Q: What does DFT-r2SCAN give for Be4Zn2S3Se3 in P3m1?
A: The CBM effective mass is 0.42 mₑ.

Q: What does DFT-r2SCAN give for SSe5VZr2 in Cm (remark: doubtful: it includes the strain energy of another functional's geometry)?
A: The ΔH_mix relative to VZr2S6 (P-31m) and VZr2Se6 (P-31m) is -0.151 meV per atom.

Q: What does PET-OMat-S (machine-learned potential) give for BaCu2InS4 in I222?
A: The E_f is -0.77 eV per atom.

Task: estimate the DFT-PBEsol result for Ag3F7Si in Cm.
Answer: cell length a 8.634 Å, lattice parameter b 7.079 Å, c-axis length 5.797 Å, mass per unit volume 5.328 g/cm3, mean nearest-neighbour (NN) spacing 1.872 Å and conventional unit-cell parameter β 121.5 degrees

Task: estimate the DFT-HSE06 result for Bi2O6ZnZr in R3.
Answer: computed Eg^dir 4.392 eV

Q: What does DFT-HSE06 give for Al3AsP2 in I-4m2 (+1% biaxial strain in the (001) plane)?
A: The computed energy band gap is 2.12 eV.

Task: estimate the r2SCAN-L result for Bi2Te3-type indium(III) telluride in R-3m (+2.4% uniaxial strain along [0001], other dimensions held).
Answer: computed energy band gap 0.00 eV
Experimentally, unstrained In2Te3 (defect zincblende, F-43m) has a band gap of 1.12 eV.

Task: estimate the MS2 result for Ru2SbTi in P4/mmm.
Answer: DOS within ~0.2 eV of EF 0.646 states/eV per atom and avg. Fermi velocity vF 3.129 10⁵ m/s

Task: estimate the DFT (LDA) result for AlGaIn3P5 in R3m.
Answer: E_f -0.30 eV per atom

Q: What does DFT-r2SCAN give for CsYTe2 in P63/mmc?
A: The CBM effective mass is 0.49 mₑ.

Q: What does DFT-r2SCAN give for omega-phase niobium?
A: The cell length a is 4.892 Å, the c-axis length is 2.661 Å, the mass per unit volume is 8.394 g/cm3, the mean nearest-neighbour (NN) spacing is 2.661 Å and the average distance from Nb to its 11 nearest neighbors is 2.984 Å.
Experiment gives Nb (Im-3m) a density of 8.57 g/cm³ (at STP).

Q: What does MACE-MPA-0 (machine-learned potential) give for B4GaMo in P6/mmm (remark: without LO-TO splitting)?
A: The ω_max(Γ) is 788 cm⁻¹.

Q: What does MS1 give for Ag2PSe4 in I-42m (remark: doubtful: it includes the strain energy of another functional's geometry)?
A: The E_f is -0.03 eV per atom.

Task: estimate the DFT-r2SCAN result for CsRb3S2 in P-4m2.
Answer: CBM effective mass 0.36 mₑ

Q: What does TASK give for CdSn2I6 in C2/m (+1% uniaxial strain along [100])?
A: The computed Eg^dir is 2.796 eV.

Q: What does DFT-HSE06 give for B2NP in I-42d?
A: The computed energy band gap is 3.35 eV.

Q: What does DFT (LDA) give for Hf5Pt3 in P-4m2 (+3% uniaxial strain along [001])?
A: The atomic volume is 18.0 Å^3/atom.

Task: estimate the AM05 result for Li2GeN2 in I4/mmm.
Answer: C13 32.72 GPa, C33 130.7 GPa, C44 1.92 GPa and Poisson's ratio (Hill) 0.383

Q: What does DFT-r2SCAN give for Ni5Si in Cmmm?
A: The DOS within ~0.2 eV of EF is 0.787 states/eV per atom, the spin polarization near the Fermi level is -51.86 % and the largest local spin magnetic moment μ_spin is 0.445 μB.

Q: What does rev-vdW-DF2 give for AsB2N in P-4m2 (+1.5% biaxial strain in the (001) plane)?
A: The frequency of the lowest Γ-point optical mode (negative values denote imaginary frequencies) is 304.6 cm⁻¹.

Task: estimate the PET-OMat-S (machine-learned potential) result for SnTi2Zn2 in Cmmm (remark: without LO-TO splitting).
Answer: ω_max(Γ) 267 cm⁻¹

Task: estimate the DFT-HSE06 result for La5O12Si2 in C2/m.
Answer: computed energy band gap 0.00 eV

Q: What does DFT-HSE06 give for Be2CdTe6Zn3 in P1?
A: The atomic volume is 27.5 Å^3/atom.

Q: What does DFT-r2SCAN give for Heusler Cu2InSc in Fm-3m?
A: The atomic volume is 16.1 Å^3/atom.
In experiments on Cu2InSc (Fm-3m), the volume is 16.09 Å³/atom (diffraction).